According to r2SCAN, orthorhombic La5Au6In7 (space group No. 38) has a heat of formation of -0.77 eV atom⁻¹. At the r2SCAN+rVV10 level, tetragonal KMn4BiAs2 (space group No. 99) shows a heat of formation of -0.41 eV atom⁻¹. At the r2SCAN+rVV10 level, trigonal BiIn2Te2 (space group No. 164) shows a heat of formation of -0.33 eV atom⁻¹. According to r2SCAN+rVV10, orthorhombic rhenium tetrachloride (space group No. 64) has a heat of formation of -0.83 eV atom⁻¹. In experiments on LiAl (Fd-3m), the formation enthalpy is -13 kcal/mol (298 K). According to PBE, beta-lithium aluminide (space group No. 227) has a heat of formation of -0.18 eV atom⁻¹. At the r2SCAN level, Cu3ScS3 (space group P-31m) shows a heat of formation of -0.94 eV atom⁻¹. According to r2SCAN+rVV10, triclinic Li4Ni3Mn3O10 (space group No. 2) has a heat of formation of -1.93 eV atom⁻¹. At the r2SCAN+rVV10 level, rhombohedral Ac3BiTe6 (space group No. 167) shows a heat of formation of -1.43 eV atom⁻¹. According to r2SCAN+rVV10, rhombohedral MgCr3O6 (space group No. 146) has a heat of formation of -2.51 eV atom⁻¹. According to PBE, orthorhombic TbWB4 (space group No. 65) has a heat of formation of -0.58 eV atom⁻¹. According to r2SCAN+D4, orthorhombic sulfur dibromide (space group No. 34) has a heat of formation of 0.08 eV atom⁻¹. At the r2SCAN level, ThO(CN2) (space group C2/m) shows a heat of formation of -1.74 eV atom⁻¹. At the r2SCAN level, trigonal Ni12H (space group No. 164) shows a heat of formation of 0.02 eV atom⁻¹. At the r2SCAN+rVV10 level, hexagonal Lu3SeSF5 (space group No. 186) shows a heat of formation of -3.65 eV atom⁻¹. At the PBE level, Nb2CAs MAX phase (space group P63/mmc) shows a heat of formation of -0.67 eV atom⁻¹. As measured, LiMnO2 (Pmmn) has a formation enthalpy of -839.4 kJ/mol, or -2.175 eV/atom (powder, 300 K). At the r2SCAN+U level, monoclinic lithium manganese(III) oxide (space group No. 12) shows a heat of formation of -2.16 eV atom⁻¹.